First-principles data

BEEF-vdW gives rocksalt RbCl an average volume per atom of 39 Å3/atom. Measurements on it find a volume of 35.63 Å³/atom (diffraction). r2SCANh predicts that rocksalt NbC [#225] has an average volume per atom of 11 Å3/atom. Experiment gives it a volume of 11.16 Å³/atom (diffraction).